When ZnGa2GeP4 (I-42m) is calculated with DD-r2SCANH with spin-orbit coupling, the DD-r2SCANH minimum direct gap minus fundamental gap is 0.16 eV.
When Cu7TlS (P4/nmm) is calculated with r2SCAN+rVV10, the bulk modulus K is 71 GPa.
We ran r²SCAN on RhNbO4 (I4_1md) and found that its G is 89 GPa and its elastic modulus is 238 GPa.
When beta-cadmium tellurite is calculated with HSE, the calculated bandgap is 3.8 eV. As measured, CdTeO3 (phase not stated) has a band gap of 3.9 eV (direct).
When the (110) surface of Zn4As2Br3 (Pa-3) is calculated with r²SCAN (remark: may be polar), the E_surf is 0.5 J m-2.
When Pd2P2O7 (palladium pyrophosphate) (C2/c) is calculated with r²SCAN, the static dielectric constant used in the polaron calculation is 6.3.
When NiGeS (Pca2_1) is calculated with HSE, the calculated bandgap is 0.4 eV.
When Tm2O3 (thulium oxide) (R-3c) is calculated with r²SCAN, the r2SCAN electronic dielectric constant is 3.81.
When Li2Ti3Pd2AuInAl2 (P3m1) is calculated with B3LYP, the volume is 16 A^3/atom.
When HgCd2SeS2 (Cmc2_1) is calculated with G0W0 from r2SCAN (with r2SCAN's spin-orbit coupling added), the calculated minimum direct band gap (G0W0+SOC) is 1.46 eV and the calculated G₀W₀+SOC gap difference E_g(direct) − E_g(fundamental) is 0.00 eV.
We ran r2SCAN+rVV10 on Li3Mg2Cu3Ge2Si (Imm2) and found that its volume is 14 A^3/atom.
We ran r2SCAN+rVV10 on AlSb (P-421m) and found that its G is 25 GPa and its elastic modulus is 64 GPa. As measured, AlSb (F-43m) has a shear modulus of 31.9 GPa. As measured, AlSb (zincblende, F-43m) has a Young's modulus of 79.4 GPa (isotropic polycrystal average).
When LiTiPtTl (F-43m) is calculated with r2SCAN+rVV10, the bulk modulus K is 134 GPa.
We ran linear response in r2SCAN on Nb2V2C3 (C2/m) and found that its electron-phonon coupling constant is 0.44.
We ran Meep, on r2SCAN with the gap of HSE06 on Ge2MoN4 (P63/mmc) and found that its wire-grid polarisation extinction ratio for 193 nm light is 31.1 dB and its wire-grid transmission for the passed polarisation at 193 nm is 26 %.
We ran r2SCAN with the coupling to phonons on La2Y (Cmcm) (spin-orbit: if heavy) (remark: relaxed again to a volume 8% larger than its try's) and found that its γ (r2SCAN, with SOC correction if any) is 20.22 mJ/(mol K²).